Simulation summary

r2SCAN meta-GGA run on FeVO4-IV finished: volume = 9.8 Å³ per atom; vs experiment: FeVO4 (Cmcm): volume 11.86 Å³/atom (diffraction)
DFT (PBE) run on Cs2Se (Fm-3m) finished: volume = 51.3 Å³ per atom
r2SCAN+U+rVV10 run on Cu2CoBr4 (I-42m) finished: volume = 24.4 Å³ per atom
r2SCAN+rVV10 run on CsMnSbAs (P21/m) finished: volume = 31.7 Å³ per atom
DFT (PBE) run on Ta3N4 (I-43d) finished: volume = 10.0 Å³ per atom
r2SCAN meta-GGA run on Cs6AuO2I (P-6m2) finished: volume = 39.6 Å³ per atom
r2SCAN meta-GGA run on Co5Pd (R32) finished: volume = 11.5 Å³ per atom
r2SCAN meta-GGA run on ordered PtSe0.5S0.5 (P-4m2) finished: volume = 20.1 Å³ per atom
r2SCAN meta-GGA run on LaRh3Zn2 (P6/mmm) finished: volume = 17.2 Å³ per atom
HSE06 hybrid DFT run on chalcopyrite BeSiAs2 finished: volume = 18.9 Å³ per atom
r2SCAN+rVV10 run on Tl2Sn2S5 (C2/c) finished: volume = 26.0 Å³ per atom; vs experiment: volume 25.97 Å³/atom (diffraction)
r2SCAN meta-GGA run on MgAl2SiN4 (I-4) finished: volume = 10.5 Å³ per atom
r2SCAN+U run on Sr4Mn3O10 (Cmce) finished: volume = 12.6 Å³ per atom; vs experiment: volume 12.58 Å³/atom (293 K, diffraction)
rev-vdW-DF2 run on RhZr3Te2 (P4mm) finished: volume = 22.8 Å³ per atom
DFT (PBE) run on NpB2C (R-3m) finished: volume = 11.0 Å³ per atom
r2SCAN meta-GGA run on Ti2NbB6 (P6/mmm) finished: volume = 8.8 Å³ per atom
r2SCAN+rVV10 run on LuYI3Cl3 (C2) finished: volume = 47.8 Å³ per atom
r2SCAN+rVV10 run on Tl2Cd3Te4 (P-3m1) finished: volume = 33.9 Å³ per atom
rev-vdW-DF2 run on Bi4GeTe7 (P-3m1) finished: volume = 33.5 Å³ per atom
DFT (PBE) run on pyrite-type PdSb2 finished: volume = 23.6 Å³ per atom; vs experiment: volume 22.45 Å³/atom (diffraction)
r2SCAN+rVV10 run on MnPd2Bi (Fm-3m) finished: volume = 17.6 Å³ per atom
r2SCANh run on LiAl2NbO6 (R3) finished: volume = 9.4 Å³ per atom
r2SCAN meta-GGA run on Li2WO4-IV (C2/c) finished: volume = 10.0 Å³ per atom; vs experiment: volume 10.36 Å³/atom (diffraction)
PBE+U run on CrVCl4 (C2/c) finished: volume = 24.6 Å³ per atom
r2SCAN+rVV10 run on CsC2N3 (C2) finished: volume = 15.6 Å³ per atom
r2SCAN meta-GGA run on NaPrMn2O6 (Imm2) finished: volume = 10.4 Å³ per atom
r2SCAN meta-GGA run on ordered NaI0.5Cl1.5 (C2/m) finished: volume = 27.1 Å³ per atom
HSE06 hybrid DFT run on LiAlO2 (P63mc) finished: volume = 8.1 Å³ per atom; vs experiment: LiAlO2 (P41212): volume 10.52 Å³/atom (diffraction)
r2SCAN meta-GGA run on CrVO4-type GaPO4 (Cmcm) finished: volume = 10.3 Å³ per atom; vs experiment: GaPO4 (P3121): volume 12.60 Å³/atom (173 K, diffraction)
r2SCAN+D4 run on CuCl2 (Pnnm) finished: volume = 21.6 Å³ per atom; vs experiment: CuCl2 (C2/m): volume 21.92 Å³/atom (diffraction)
r2SCAN meta-GGA run on Li2ZrAu (F-43m) finished: volume = 17.0 Å³ per atom
r2SCAN meta-GGA run on Li5Co3As4 (P-42m) finished: volume = 14.9 Å³ per atom